{"compound": "CrVO4-type InPO₄", "system": "temperature: 300", "method": "Boltzmann equation in PET-MAD, on a structure that the potential relaxed and DFT didn't", "average lattice thermal conductivity at 300 K from the Boltzmann transport equation with a machine-learned potential [W m-1 K-1]": 8.29, "maximum directional lattice thermal conductivity κ_lat at T = 300 K (BTE with MLIP force constants) [W m-1 K-1]": 11.26, "phonon thermal conductivity κph in the direction where it is lowest, from the Boltzmann equation with an ML potential at 300 K [W m-1 K-1]": 6.46, "lattice thermal conductivity anisotropy ratio κ_max/κ_min at 300 K (BTE, machine-learned potential)": 1.74, "average lattice thermal conductivity without isotope scattering at 300 K from the Boltzmann transport equation with a machine-learned interatomic potential [W m-1 K-1]": 8.30, "mean relative phonon linewidth at 300 K (BTE, machine-learning potential) [%]": 1.9}
{"compound": "Na1 S4 Sc1 Zn2", "space_group": "P3̄m1", "system": "temperature: 300", "method": "GGA-PBEsol", "proportion of heat-carrying phonon scattering caused by 4-phonon interactions at 300 K (Peierls-Boltzmann equation, DFT-PBEsol) [%]": 9, "PBEsol BTE phonon MFP at 50% thermal conductivity accumulation at 300 K [nm]": 22.4}
{"compound": "Al4 Cu2 Mo1", "space_group": "I4/mmm", "method": "a learned potential, quasi-harmonic to first order, on a structure that the potential relaxed and DFT didn't", "αL (directional avg., 300 K, ML potential) [ppm/K]": 10.1, "mean linear thermal expansion coefficient from 300 to 1000 K predicted by a machine-learning potential [ppm/K]": 10.9, "Grüneisen parameter γ at 300 K (MLIP)": 1.56, "constant-volume temperature derivative of pressure at 300 K from a machine-learned force field [MPa/K]": 3.79, "linear thermal expansion coefficient along the a axis at 300 K from a machine-learning potential [ppm/K]": 9.7, "linear thermal expansion coefficient along the b axis at 300 K from a machine-learned potential [ppm/K]": 9.7}
{"compound": "C15 ZrMo₂", "method": "r²SCAN", "formation energy per atom [eV per atom]": -0.13, "observed": "formation enthalpy -17.4 kJ/mol, or -0.06011 eV/atom (powder, high-temperature direct synthesis calorimetry)"}
{"compound": "AcCuBi2", "space_group": "P4/nmm", "method": "r²SCAN+rVV10", "net magnetic moment μ [Bohr magnetons per atom]": 0.00}
{"compound": "Tl2PbZrS4", "space_group": "C2/c", "method": "r²SCAN", "net magnetic moment μ [Bohr magnetons per atom]": 0.00}
{"compound": "Al4 Ca1 Sr1", "space_group": "F4̄3m", "method": "r²SCAN", "net magnetic moment μ [Bohr magnetons per atom]": 0.00}
{"compound": "Ge1 Li2 O6 Te1", "space_group": "R3", "method": "r²SCAN", "mass density [g cm⁻³]": 4.96, "decomposition energy ΔEd (compound minus competing phases) [meV atom⁻¹]": -19, "crystal binding energy relative to isolated atoms [eV per atom]": 4.38}
{"compound": "Bi1 Ru1 Th1", "space_group": "F4̄3m", "method": "GGA-PBEsol", "Allen–Dynes logarithmic average frequency [meV]": 9.2, "clean-limit London penetration depth [nm]": 87, "clean-limit coherence length [nm]": 6, "superconducting gap anisotropy on the Fermi surface [%]": 7, "λ⟨ω²⟩ [meV²]": 211}
{"compound": "Ga1 P3 Sn1 Zn1", "space_group": "C222₁", "method": "HSE", "computed band gap [eV]": 1.89}
{"compound": "cubic KCaF₃", "method": "r²SCAN", "average volume per atom [Å³ per atom]": 17.2}
{"compound": "Ra2PbF6", "space_group": "Imm2", "method": "HSE", "net magnetic moment μ [Bohr magnetons per atom]": 0.00}
{"compound": "Li2Al3Sn", "space_group": "P4/mmm", "method": "r²SCAN", "ρph(300 K) along the most conductive axis [μΩ cm]": 6.88, "resistivity anisotropy ρ_max/ρ_min": 4.70, "r2SCAN electron-phonon resistivity at 77 K in the Ziman approximation [μΩ cm]": 1.33, "r2SCAN phonon-limited TCR at 300 K [% per K]": 0.372, "r2SCAN Drude scattering time τ at 300 K [fs]": 8.1, "unscreened plasma frequency ωp from the r²SCAN functional [eV]": 8.05}
{"compound": "As1 Ni1 P1", "space_group": "Pmn2₁", "method": "r²SCAN+rVV10", "average volume per atom [Å³ per atom]": 14.8}
{"compound": "Ga2GeSiS2", "space_group": "P21/m", "method": "a calculation of effective masses (r²SCAN on HSE06's structure, without spin-orbit coupling)", "mh* along the lightest direction [m_0]": 0.16, "vertical energy spacing from the valence band edge to the next band below [eV]": 0.08, "smallest splitting between the lowest and next conduction bands near the conduction band minimum [eV]": 0.46, "minimum splitting between the top two valence bands near the VBM [eV]": 0.04, "splitting between the spin-up and spin-down conduction band minima [eV]": 0.00, "splitting between the spin-up and spin-down valence band maxima [eV]": 0.00}
{"compound": "Be3 Ru1", "space_group": "Pmmn", "method": "r²SCAN", "R(58.4 nm) from TDDFT [%]": 22.1, "R(30.4 nm) from TDDFT [%]": 0.59, "TDDFT absorption depth at 58.4 nm [nm]": 9.4, "TDDFT absorption depth at 30.4 nm [nm]": 32.1}